DFT results

Q: What does HISS give for CdRhF6 in R-3 (on the lattice of HgRhF6)?
A: The magnetic moment is 0.12 μB per atom.

Q: What does DFT (r2SCAN) give for ErMnNi₄ in F-43m, cubic?
A: The magnetic moment is 1.42 μB per atom.

Task: estimate the r2SCAN+rVV10 result for Ti₂Au₄Ni₂B in I4/mmm, tetragonal.
Answer: magnetic moment 0.42 μB per atom

Task: estimate the optB86b-vdW+U result for Rb₂MnI₄ in I4/mmm, tetragonal.
Answer: magnetic moment 0.00 μB per atom

Q: What does DFT (PBEsol) give for Ag₂Co₅ in I4/mmm, tetragonal?
A: The magnetic moment is 1.19 μB per atom.

Q: What does r2SCAN+rVV10 give for NbFePt2 in P4/mmm (on the lattice of NbZnPt2)?
A: The magnetic moment is 0.48 μB per atom.

Q: What does DFT-LDA give for FeNi₇ in Fm-3m, cubic (lattice fixed to that of FePd₇)?
A: The magnetic moment is 0.94 μB per atom.

Q: What does optB88-vdW give for L10 CoPt (-1% uniaxial strain parallel to [001])?
A: The magnetic moment is 1.10 μB per atom.
In the lab, unstrained CoPt (P4/mmm) shows a net moment of 1.2 μB/atom.

Task: estimate the r2SCAN+SOC result for Ti₂CrFe in Fm-3m, cubic (remark: doubtful).
Answer: magnetic moment 0.47 μB per atom

Q: What does SCAN+rVV10 give for rutile vanadium dioxide?
A: The magnetic moment is 0.33 μB per atom.

Q: What does WC give for L12 Ni₃Pd in Pm-3m, cubic?
A: The magnetic moment is 0.58 μB per atom.
In experiments on Ni0.75Pd0.25 (alloy, Fm-3m), the saturation moment per atom is 0.59 μB.

Task: estimate the WC result for CaCo₂B₂N in I4/mmm, tetragonal.
Answer: magnetic moment 0.07 μB per atom

Q: What does DFT (r2SCAN) give for CoPt2Cu3 in Cmcm?
A: The magnetic moment is 0.37 μB per atom.

Task: estimate the hybrid DFT (HSE06) result for FeCoNi4 in Pmm2.
Answer: magnetic moment 1.40 μB per atom

Q: What does OFR2 give for HfMnAu4 in C2/m?
A: The magnetic moment is 0.72 μB per atom.

Q: What does rSCAN give for PtCo3 in Pm-3m?
A: The magnetic moment is 1.57 μB per atom.